Simulation summary

crystal, space group, case, theory, remark, calculated bandgap energy [eV], lab value
WVS2Se2, P3m1, -1% biaxial strain in the (0001) plane, SCAN, -, 0.0, -
hcp Sc, -, -, GGA-PBEsol, -, 0.0, "band gap = 0 eV (a metal, no gap)"
hexagonal InGaO3, #194, +1% [0001] uniaxial strain, HSE06@PBE, -, 3.1, "unstrained InGaO3 (β-Ga2O3 type, C2/m): band gap = 3.3 eV (approximate)"
Ge2SSe, -, "sheet, +1% uniaxial strain in its plane, at right angles to a shortest lattice vector", GGA-PBE, -, 1.1, -
SrHfBi2Sb2, #39, (100) in-plane biaxial strain of +1.5%, GGA-PBEsol, -, 0.0, -
CoFe, Cmm2, "+4.5% biaxial strain in the (010) plane, other dimensions held", GGA-PBEsol, -, 0.0, "unstrained CoFe (phase not stated): band gap = 0 eV (metallic, no gap)"
CuLaTe2, #166, -, MS2, -, 0.8, -
Pb2HfTiO6, #123, -, GGA-PBEsol, -, 2.2, -
SnSi5C6, #156, -, GGA-PBE, -, 0.4, -
Cd2Al3GaS8, #5, (010) in-plane biaxial strain of +4.5%, revPBE, -, 2.3, -
rhombohedral perovskite CsGeCl3, -, (0001) in-plane biaxial strain of +1.5%, GGA-PBE, -, 2.2, -
Bi6Te5Se, #156, -, HSE06@PBE, "doubtful: the k-points may have missed a band edge, or a crossing of bands", 0.1, -
PbAl2SiO6, #164, -, MS2, -, 0.0, -
tetragonal SrZrO3, #140, -0.8% [001] uniaxial strain, GGA-PBEsol, -, 3.6, -
Sr2LaBiO6, #123, -, HSE06, -, 0.0, -
NaCl-type CsBr, -, -, r²SCAN, -, 4.9, "CsBr (CsCl type, Pm-3m): band gap = 7.3 eV (mostly low-temperature values)"
Pb4CCl4, #139, using the Cd4CCl4 cell parameters, revTPSS, -, 0.0, -
In3GaO6, #146, "under biaxial strain of +1.5% in the (0001) plane, other dimensions fixed", HSE06@PBE, -, 2.7, -
Al3InN4, #8, +0.75% [010] uniaxial strain, HSE06@PBE, -, 3.5, -
SnGe2O6, #15, (001) in-plane biaxial strain of +1%, HSE06@PBE, -, 4.0, -
CsSnClI2, #47, -, WC, -, 1.6, -
CaAl2ZrO6, Imm2, -, GGA-PBEsol, -, 3.6, -
Ba3Sn2TiO9, P4/mmm, +1.6% biaxial strain in the (100) plane, BLYP, -, 1.0, -
CsH2PO4, P21/m, -3% uniaxial strain along [001], GGA-PBEsol, -, 5.3, -
Mg3ZnS3Se, #25, (001) in-plane biaxial strain of -1%, WC, -, 2.6, -
WMoS2Se2, P-6m2, -, HSEsol, -, 1.3, "WMoS2Se2 (alloy, P63/mmc): optical gap = 1.74 eV (nanostructure, UV-Vis absorbance)"
GeSSe, #156, -, rSCAN, -, 0.2, -
PtNi2Fe3, P3m1, -, r²SCAN, -, 0.0, -
W3MoSe2Te6, Pm, +1% biaxial strain in the (001) plane, PBE+D3(BJ), -, 0.0, -
Mn3Fe3GaGe, #99, (001) in-plane biaxial strain of +1.5%, GGA-PBEsol, -, 0.0, -
GeSi6C7, #160, +1% [11-20] uniaxial strain, GFN1-xTB (tight binding), -, 2.2, -
TaCrCN, Pmm2, -, PW91, -, 0.0, -